When CsAgPO4 (Cmme) is calculated with HSE06, the computed direct band gap is 2.07 eV and the density ρ is 4.42 g/cc.

We ran r²SCAN on Sr2Ca3Lu4O11 (C2/m) and found that its ΔHf is -3.48 eV atom⁻¹.

When Cs2LaTe2Cl (P-3m1) is calculated with HSE06, the computed electronic band gap is 2.45 eV.

We ran r2SCAN+rVV10 on KNa2Cu3Te3 (P63/mmc) and found that its volume per atom is 24.7 Å³/atom.

We ran r2SCAN+U on Ba2CrPuO6 (Fm-3m) and found that its magnetization M is 0.00 μ_B/atom.

We ran r²SCAN on Cs2Sb2O5 (P4/nmm) and found that its density ρ is 4.66 g/cc, its energy relative to competing phases is 165 meV per atom and its E_coh is 3.80 eV atom⁻¹.

When SrFeScO4 (Pmn21) is calculated with r2SCAN+U+rVV10, the largest atomic magnetic moment is 3.64 μ_B, the magnetization is 0.00 T and the magnetic energy difference ΔE = E_other − EFM (lowest-energy other order) is -1.1 meV per magnetic atom.

We ran a test of r2SCAN+U's magnetic order (no splitting calculated) on MnAsO4 (C2/c) and found that its average altermagnetic spin splitting (HSE06) is 0.000 eV.

We ran r2SCAN+rVV10 on CuBe8C4 (R3m) and found that its ΔHf is 0.23 eV atom⁻¹.

When Cs2LaLuO4 (C2/m) is calculated with r2SCAN+rVV10, the density ρ is 6.96 g/cc, the energy relative to competing phases is 22 meV per atom and the E_coh is 5.59 eV atom⁻¹.

When Hf6Pt2O (I4/mmm) is calculated with r²SCAN, the volume per atom is 18.0 Å³/atom.

When K2Sc2GeSe5 (R3m) (start: r²SCAN) is calculated with G0W0@r2SCAN, the smallest vertical quasi-particle gap at the G₀W₀ level with an r²SCAN reference is 2.97 eV and the r2SCAN-based G0W0 direct–fundamental gap difference is 0.70 eV.

We ran r2SCAN+rVV10 on NaCrTe2 (P-3m1) and found that its computed electronic band gap is 0.56 eV.

We ran r²SCAN on HfMoO4(TeO3) (R3) and found that its volume per atom is 19.2 Å³/atom.

When SrZnGe (P63/mmc) is calculated with r²SCAN, the density ρ is 5.08 g/cc, the energy relative to competing phases is 15 meV per atom, the E_coh is 3.00 eV atom⁻¹ and the density of states at the Fermi level is 0.23 per eV per atom.

When Cr3F7 (C2/m) is calculated with r2SCAN+U, the volume per atom is 12.9 Å³/atom.

We ran PBEsol on AgPdO3 (R-3) and found that its magnetization M is 0.00 μ_B/atom.

We ran r2SCAN+rVV10 on Rb3BP2 (C2/c) and found that its volume per atom is 31.8 Å³/atom. Measurements on it find a volume of 32.33 Å³/atom (diffraction).

When Ta2Ni3Si Laves phase is calculated with r²SCAN, the ΔHf is -0.51 eV atom⁻¹.

We ran r2SCAN+D4 on SbOF3 (I-43m) and found that its density ρ is 4.74 g/cc and its energy relative to competing phases is 22 meV per atom.

When CsTlHfO3 (Amm2) is calculated with HSE06, the computed direct band gap is 3.82 eV and the density ρ is 7.65 g/cc.

We ran r²SCAN on Li2SiO3 (Cmc21) and found that its density ρ is 2.55 g/cc, its energy relative to competing phases is -42 meV per atom and its E_coh is 5.46 eV atom⁻¹. Experimentally, it has a density of 2.52 g/cm³ (298 K).

We ran r2SCAN+rVV10 on La2BiI2 (P-3m1) and found that its ΔHf is -1.53 eV atom⁻¹.

When Hf8B2As2Te5 (R-3m) is calculated with r2SCAN+rVV10, the computed electronic band gap is 0.00 eV.

We ran r2SCAN+U on NiMnAc2O6 (I4/m) and found that its magnetization M is 0.50 μ_B/atom.

When SrCdTl (Pnma) is calculated with r²SCAN, the density ρ is 7.52 g/cc, the energy relative to competing phases is -27 meV per atom, the E_coh is 2.09 eV atom⁻¹ and the density of states at the Fermi level is 0.43 per eV per atom.

We ran r²SCAN on SrFe4Al8 (I4/mmm) and found that its volume per atom is 15.3 Å³/atom.

When LiZnAsO3 (P-1) is calculated with r²SCAN, the magnetization M is 0.00 μ_B/atom.

When Fe3OCl6 (Amm2) is calculated with r2SCAN+U+rVV10, the volume per atom is 23.4 Å³/atom.

When ScTiSb (I4/mmm) is calculated with PBE, the ΔHf is -0.69 eV atom⁻¹.

We ran the RPA on the volume (on PBEsol's orbitals) on double perovskite Cs2NaScBr6 and found that its RPA equilibrium volume is 33.18 Å³/atom.

When YCuAl (Cmcm) is calculated with r²SCAN, the magnetization M is 0.00 μ_B/atom.